Computed values

SnPt2S2Te3Se, nanosheet, uniaxial Δa/a_0 = +1.2%, with a the shortest lattice vector by PBEsol (remark: doubtful) => VBM depth below vacuum 5.4 eV
rhombohedral ScAl5N6 [R3] by PBE => elastic modulus C33 252.4 GPa, elastic modulus C44 104.3 GPa, Poisson's ratio (Hill) 0.271, v_L (polycrystal) 9.719 km s⁻¹, transverse acoustic velocity v_T in polycrystalline form 5.447 km s⁻¹, Debye characteristic temperature from elastic data 806.7 K
cubic ruthenium metal [Fm-3m], at p = 4 GPa by MACE-MPA-0 (machine-learned potential) => Voigt–Reuss–Hill shear modulus 219.7 GPa, isotropic Young's modulus in the Voigt–Reuss–Hill (VRH) scheme 542.6 GPa, enthalpy referenced to the hcp (A3) phase 120.3 meV atom⁻¹; vs experiment: Ru (P63/mmc) at ambient pressure: shear modulus 168.6 GPa, Young's modulus 430 GPa
orthorhombic Ta2MoCN2 [Amm2] by r2SCAN => atomic volume 11 A^3/atom
KBiS2 [R-3m] by PET-MAD-S 1.6+D3(BJ) (machine-learned potential) => atomic volume 27 A^3/atom; vs experiment: volume 27.18 Å³/atom (293 K, diffraction)
hexagonal HfNb5N6 [P-6m2] by optB88-vdW => density of states within about 0.4 eV of the Fermi energy 0.237 states/eV per atom
Cd3S2Te [P3m1] by PET-OMAD-S (machine-learned potential) => ΔH_f -0.5 eV per atom
Y3AlO6 [Cm] by revPBE (remark: doubtful: it includes the strain energy of another functional's geometry) => ΔH_f -3.1 eV per atom
tetragonal Fe6CoPt5 [P4/mmm], at the lattice parameters of Fe6CoNi5 by PBE => net magnetization 1.4 μB/atom
trigonal Ag3In [P-3m1], ε_biax = -2.4% in the (0001) plane by LDA => minimum optical phonon frequency ω_min at the Γ point (imaginary modes negative) 50.39 cm⁻¹
tetragonal yttrium orthotantalate [P-4m2] by r2SCAN => atomic volume 11 A^3/atom; vs experiment: YTaO4 (P2/c): volume 12.22 Å³/atom (diffraction)
rhombohedral La2TiScO6 [R-3] by PBEsol => largest local magnetic moment (spin contribution) 0.839 Bohr magnetons
trigonal Pd2Mg3 [P-3m1], at the lattice parameters of Pd2In3 by PBEsol => out-of-plane (c-axis) ρλ product 10.10 10⁻¹⁶ Ω m²
tetragonal ZnPb4SSe4 [I4mm] by PBE => ΔH_f -0.5 eV per atom
monoclinic IrRh2Al3 [C2/m] by PBEsol => atomic volume 13 A^3/atom
Al2AsN [Cm], +0.5% biaxial strain in the (010) plane by r2SCAN => atomic volume 16 A^3/atom
rhombohedral Ag2Cu3NiIn2 [R3m], at p = 3 GPa by PET-OMAD-S (machine-learned potential) => atomic volume 15 A^3/atom
monoclinic TaMoS4 [Pm], ε_biax = +2.4% in the (001) plane by LDA => density of states within about 0.2 eV of the Fermi energy 0.431 states/eV per atom
monoclinic ordered Ge0.5625Si0.4375 [Pm], ε_biax = -2.4% in the (100) plane by AM05 => calculated E_g 0.0 eV
tetragonal Pb3Si2C [I-4m2] by SevenNet-l3i5 (machine-learned potential) => bulk modulus B_0 62 GPa
SeS2 [C2], at 2 GPa by PET-MAD-S 1.6+D3(BJ) (machine-learned potential) => atomic volume 23 A^3/atom
LaScBiAlO6 [R3], +3.6% shear strain between [11-20] and [1-100] by PBE => ⟨d_NN⟩ 2.043 angstrom, minimum first-shell distance around La 2.312 angstrom, longest La bond length in the first coordination shell 2.349 angstrom
Pd3Ni3GeSi2 [P-6] by RPBE (remark: doubtful: it includes the strain energy of another functional's geometry) => ΔH_f -0.5 eV per atom
tantalum(IV) selenide, nanosheet by PBE (remark: without LO-TO splitting) => highest-frequency Γ mode without LO–TO splitting 253 cm⁻¹
monoclinic CoNiAu2Sn4 [C2/m] by WC => bulk modulus B_0 120 GPa
HfMoN2 [P-6m2], +1.6% uniaxial strain along [1-100], other dimensions held by PBEsol => ⟨d_NN⟩ 2.096 angstrom, minimum first-shell distance around Hf 2.097 angstrom, longest Hf bond length in the first coordination shell 2.192 angstrom
MgGeN2 [P3m1] by PBEsol (remark: without LO-TO splitting) => highest-frequency Γ mode without LO–TO splitting 817 cm⁻¹
cubic ordered Sn0.5Si0.5O2 [F-43m], at the lattice parameters of GeSiO4 by PBEsol => mean distance between the tin site and the 4 closest atoms 1.803 angstrom
tetragonal AgCoAl [I4mm], ε_biax = +1.5% in the (001) plane by PBEsol => minimum optical phonon frequency ω_min at the Γ point (imaginary modes negative) 139.2 cm⁻¹
CrFeB4 [P-6m2], +1% uniaxial strain along [1-100] by PBEsol => mean lateral strain ε_lat -0.282 %
WMoS4 [P-6m2], +2% uniaxial strain along [1-100] by PBE0@PBE => calculated E_g 1.9 eV; vs experiment: unstrained WMoS4 (alloy, P63/mmc): band gap 1.4 eV (photoluminescence at ambient conditions)
LiFeMn2O6 [R3] by SevenNet-l3i5 (machine-learned potential) => Voigt–Reuss–Hill shear modulus 65.64 GPa, isotropic Young's modulus in the Voigt–Reuss–Hill (VRH) scheme 168.6 GPa, elastic modulus C11 236.7 GPa, elastic modulus C12 95.25 GPa, elastic modulus C13 72.27 GPa, elastic modulus C33 222.5 GPa